[GW (G₀W₀@PBEsol)] marcasite-type RuAs2, biaxially strained by +2% in the (001) plane: theoretical VBM–CBM gap = 0.71 eV; vs measured: unstrained RuAs2 (Pnnm): optical gap = 0.8 eV (powder, 295 K, approximate, diffuse reflectance)
[LDA] Ba2NCl (R-3m): theoretical VBM–CBM gap = 0.94 eV
[GW (G₀W₀@PBE)] antifluorite Li2O: theoretical VBM–CBM gap = 7.34 eV; vs measured: band gap = 8.0 eV
[HSE06] B1 ZnTe: theoretical VBM–CBM gap = 0.00 eV; vs measured: ZnTe (F-43m): band gap = 2.3 eV (bulk)
[PBEsol] CsCl-type RuGa, biaxially strained by +1% in the (110) plane: theoretical VBM–CBM gap = 0.00 eV
[HSE06@PBE] zinc-blende AlSb: theoretical VBM–CBM gap = 1.73 eV; vs measured: band gap = 1.58 eV (zincblende, 300 K)
[GW (G₀W₀@PBE)] ZnSiN2 (P3m1): theoretical VBM–CBM gap = 1.97 eV
[r2SCAN] Al2GaN3 (I4/mmm): theoretical VBM–CBM gap = 3.26 eV; vs measured: Al2GaN3 (alloy, P63mc): band gap = 4.87 eV (film, optical transmittance and reflectance)
[r2SCAN] TiNbB (P3m1): theoretical VBM–CBM gap = 0.00 eV
[SCAN] rhombohedral LaAlO3, P = 2 GPa: theoretical VBM–CBM gap = 4.46 eV; vs measured: LaAlO3 (R-3c) at ambient pressure: band gap = 5.6 eV (single crystal, optical measurement)
[LDA] Sn (P63/mmc): theoretical VBM–CBM gap = 0.00 eV; vs measured: Sn (α (gray tin), Fd-3m): band gap = 0.0 eV (zero-gap)
[PW91] γ-MoC: theoretical VBM–CBM gap = 0.00 eV; vs measured: MoC (NaCl type, Fm-3m): band gap = 0 eV (a metal, no gap)